1. Nb3TeIBr3Cl3 (P-3m1): DFT-r2SCAN electronic permittivity by r2SCAN 6.22
2. SeO2 (P63/m): DFT-r2SCAN electronic permittivity by r2SCAN 3.46
3. BeTi4O9 (C2/c): DFT-r2SCAN electronic permittivity by r2SCAN 5.96
4. zinc-blende InP (F-43m): DFT-r2SCAN electronic permittivity by r2SCAN 9.62 [measured: electronic permittivity = 9.61]
5. InGa3As4 (I-42m): DFT-r2SCAN electronic permittivity by r2SCAN 12.13
6. KSrGeNbO6 (F-43m): DFT-r2SCAN electronic permittivity by r2SCAN 4.55
7. GeSi5 (P-3m1): DFT-r2SCAN electronic permittivity by r2SCAN 12.10
8. Fr4SF2 (Cmmm): DFT-r2SCAN electronic permittivity by r2SCAN 3.46
9. Ag2MgTe2 (P42/nmc): DFT-r2SCAN electronic permittivity by r2SCAN 7.84
10. GeSi11C12 (Pm): DFT-r2SCAN electronic permittivity by r2SCAN 6.67
11. Si2(CN2)N2 (Aea2): DFT-r2SCAN electronic permittivity by r2SCAN 3.35
12. MgHfSb2O8 (Immm): DFT-r2SCAN electronic permittivity by r2SCAN 3.92
13. NH4In8(PH4)I10 (P-4): DFT-r2SCAN electronic permittivity by r2SCAN 6.56
14. AgI-IV: DFT-r2SCAN electronic permittivity by r2SCAN 5.19 [measured: AgI (phase not stated): electronic permittivity = 4.9 (optical dielectric constant)]